Simulation summary

crystal & symmetry & case & observed & method & remark & result \\
\hline
Ag3 In1 & I4/mmm, #139 & - & - & AM05 & - & density of states within about 0.2 eV of the Fermi level 0.278 states/eV per atom; mean Fermi velocity 13.25 10⁵ m/s \\
6H-silicon carbide & P6$_{3}$mc, #186 & biaxial ε$_{∥}$ = +1.6%, (0001) plane & unstrained SiC (cubic, F-43m): smallest direct gap 6.0 eV (300 K) & HSE06 hybrid DFT & - & theoretical smallest direct gap 4.141 eV \\
Co2 Ga1 Mg3 & P4/mmm, #123 & - & - & DFT (PBEsol) & - & lowest optical phonon at the zone centre (negative if imaginary) 95.14 cm⁻¹ \\
Mg3 Mn1 Se4 & P$\bar{4}$2m, #111 & - & - & MACE-MPA-0 (machine-learned potential) & - & volume 26.9 Å³/atom \\
L10 VPt & - & - & - & optB88-vdW & - & density of states within about 0.2 eV of the Fermi level 0.736 states/eV per atom; mean Fermi velocity 4.415 10⁵ m/s \\
Ca1 Cd3 & Pm$\bar{3}$m, #221 & fixed CaIn$_{3}$ cell & - & DFT (PBEsol) & - & density of states within about 0.2 eV of the Fermi level 0.549 states/eV per atom; mean Fermi velocity 8.109 10⁵ m/s; Drude plasma energy (mean over directions) 7.250 eV; resistivity times mean free path, ρλ (mean over directions) 9.279 10⁻¹⁶ Ω m² \\
Au1 Ga1 Mg2 O4 & I$\bar{4}$2m, #121 & fixed AgMg$_{2}$GaO$_{4}$ cell & - & HSE06 hybrid DFT & - & theoretical smallest direct gap 1.892 eV \\
gallium nitride & R3m, #160 & +1.6% equibiaxial strain in (0001), other strain components zero & unstrained GaN (F-43m): highest zone-centre phonon 552 cm⁻¹ & r2SCAN meta-GGA & without LO-TO splitting & highest zone-center phonon 704 cm-1 \\
nickel perrhenate & P$\bar{3}$m1, #164 & biaxial ε$_{∥}$ = +2%, (0001) plane & - & RS-DDH & - & theoretical band gap 5.73 eV \\
Al4 La1 Nb1 & F$\bar{4}$3m, #216 & fixed ScNbAl$_{4}$ cell & - & r2SCAN meta-GGA & without LO-TO splitting & highest zone-center phonon 521 cm-1 \\
As1 In6 N2 P3 & P3m1, #156 & - & - & DFT (PBEsol) & - & formation energy 0.02 eV/atom \\
Cl2 Cu2 I2 Zn1 & Cmm2, #35 & - & - & PET-OMat-S+D3(BJ) (machine-learned potential) & - & bulk modulus 33 GPa \\
C4 Pt1 Si4 Sn1 & P3m1, #156 & biaxial ε$_{∥}$ = +1%, (11$\bar{2}$0) plane & - & TM & - & volume 12.7 Å³/atom \\
Hg1 Mg1 O4 Zn2 & Pmm2, #25 & - & - & PET-OMAD-S+D3(BJ) (machine-learned potential) & - & bulk modulus 128 GPa \\
Al7P2As3Sb2 & R3m & - & - & PET-MAD-S 1.6 (machine-learned potential) & - & volume 24.0 Å³/atom \\
Mo1 Ni1 O3 & R$\bar{3}$, #148 & biaxial ε$_{∥}$ = +2%, (0001) plane & - & DFT (PBEsol) & - & lowest optical phonon at the zone centre (negative if imaginary) -122.0 cm⁻¹ \\
BiNbO4 & Cmc21 & - & - & AM05 & - & hole mass (harmonic mean over directions) 1.506 m_e \\
Mg1 Pb2 S3 & Immm, #71 & - & - & HSE06 hybrid DFT & - & electron effective mass 0.26 m_e \\
Hf3 N1 Ti1 & Pm$\bar{3}$m, #221 & - & - & rSCAN & - & volume 17.3 Å³/atom \\
Al2 La1 Ru2 & I4/mmm, #139 & - & - & PET-OMAD-S (machine-learned potential) & - & volume 18.7 Å³/atom \\
As1 B1 Si2 & I$\bar{4}$2d, #122 & biaxial ε$_{∥}$ = -0.5%, (100) plane & - & r2SCAN meta-GGA & - & energy relative to the unstrained cell 0.609 meV/atom; mean in-plane stress, positive in tension -1.210 GPa \\
Al1 Ti2 & P$\bar{6}$2m, #189 & - & - & DFT-LDA & - & density of states within about 0.2 eV of the Fermi level 0.755 states/eV per atom \\
Ag1 Ca2 Cd1 & P4/mmm, #123 & - & - & DFT (PBEsol) & - & elastic constant C33 52.62 GPa; elastic constant C44 26.66 GPa; Drude plasma energy (mean over directions) 5.965 eV; Drude plasma energy (in the basal plane) 6.043 eV; Drude plasma energy (along c) 5.806 eV; resistivity times mean free path, ρλ (mean over directions) 10.39 10⁻¹⁶ Ω m² \\
Ge3 Si5 Sn2 & R3m, #160 & pressure: 1 GPa & - & rVV10 & - & volume 24.5 Å³/atom \\
Rb2AuCuSe2 & C2/m & - & - & PET-MAD-S 1.6 (machine-learned potential) & - & volume 34.3 Å³/atom \\
Ag1 Nb4 Pd1 & Cmmm, #65 & - & - & MACE-MPA-0 (machine-learned potential) & - & highest zone-centre vibration of the computed cell 194.1 cm⁻¹; energy of mixing from Nb2Pd and Nb2Ag in the Fmmm structure 11.47 meV/atom \\
Co2 La1 Si2 Zr1 & P$\bar{3}$m1, #164 & - & - & MACE-MPA-0 (machine-learned potential) & - & elastic constant C44 52.52 GPa; Poisson's ratio (Hill average) 0.282; longitudinal speed of sound in a polycrystal 5.606 km/s; transverse speed of sound in a polycrystal 3.089 km/s; elastic Debye temperature 391.1 K \\
Hf2TiSe6 & R-3 & +1.5% biaxial strain in the (0001) plane & - & rVV10 & - & volume 25.2 Å³/atom \\
Co3RhFe2Ga2 & Fmmm & - & - & MACE-MPA-0 (machine-learned potential) & - & transverse speed of sound in a polycrystal 3.030 km/s; elastic Debye temperature 435.4 K \\
CdZn5S4Te2 & P3m1 & - & - & Stillinger-Weber (force field) & - & shear modulus (Hill average) 36.36 GPa; Young's modulus (Hill average) 96.83 GPa; elastic constant C11 171.2 GPa; elastic constant C12 82.25 GPa; elastic constant C13 62.58 GPa; elastic constant C33 123.6 GPa \\
B1 Cu1 Ti1 & P$\bar{3}$m1, #164 & fixed TiAuB cell & - & HISS & - & theoretical band gap 0.00 eV \\
AgInI4 & I-4 & - & - & PBEsol+D3 & - & volume 36.8 Å³/atom \\